First-principles data

Y₃AlN₄ in Cmmm; DFT-PBEsol; volume 13.0 Å³/atom
hcp Ag in P63/mmc, +1% uniaxial strain along [0001]; PET-OMAD-S (machine-learned potential); volume 16.7 Å³/atom; vs experimental value: unstrained Ag (P63/mmc): volume 17.81 Å³/atom (diffraction)
GaAlP₂ in R3m; revTPSS; volume 20.4 Å³/atom
HfSi₄C₅ in R3m; PET-OMat-S (machine-learned potential); volume 11.3 Å³/atom
NiCu₄ in C2/m; PET-MAD-S 1.6 (machine-learned potential); volume 11.2 Å³/atom
InBNSb in R3m, [112̄0] axis strained uniaxially by -0.75%; SevenNet-l3i5 (machine-learned potential); volume 18.4 Å³/atom
Be₃MgO₄ in I4̄2m, (100) biaxial strain, ε = -1.5%; DFT-PBE; volume 8.0 Å³/atom
Mg₂PbSiP₄ in I4̄, at p = 10 GPa; DFT-PBEsol; volume 20.6 Å³/atom
FeNi2O3 in P-3m1; DFT-PBE; volume 9.7 Å³/atom
Cd₂Ti₂P₃Cl₃ in C2/m, at p = 1.5 GPa; PBE+D3(BJ); volume 19.6 Å³/atom
Ga4PSb3 in Amm2; DFT-PBE; volume 27.6 Å³/atom
Hg₄Zn₂Se₃Te₃ in Pm; Stillinger-Weber (force field); volume 28.9 Å³/atom
InNbC₂ in P6₃mc; DFT-PBEsol; volume 15.4 Å³/atom
Nb₂S₅ in I4/mmm, at p = 2 GPa; PET-OMAD-S (machine-learned potential); volume 32.3 Å³/atom
ScYO₃ in R3c; SevenNet-0 (machine-learned potential); volume 13.3 Å³/atom
CoNi₃Al₄ in P4/mmm; rSCAN; volume 11.6 Å³/atom
Sn₂GeSi₅ in P4̄2m; DFT (LDA); volume 22.8 Å³/atom
6H-SiC, relaxed from P63mc; DFT-PBEsol; volume 10.4 Å³/atom; vs experimental value: volume 10.36 Å³/atom (6-layer polytype, diffraction)
MoTaS₂Se₂ in P3m1; DFT (LDA); volume 18.8 Å³/atom
TiNbCl₆ in Fm3̄m; AM05; volume 27.5 Å³/atom
YAlGa₂N₄ in I4̄, [001] axis strained uniaxially by +0.8%; DFT-PBEsol; volume 12.6 Å³/atom
BaSrV2O6 in P-6m2; CHGNet 0.3.0 (machine-learned potential); volume 14.1 Å³/atom
GaGeSiO₆ in P2, (010) biaxial strain, ε = +0.75%; DFT (LDA); volume 16.1 Å³/atom
Ni₃Cu₄ in C2/m; PET-OMat-S (machine-learned potential); volume 11.3 Å³/atom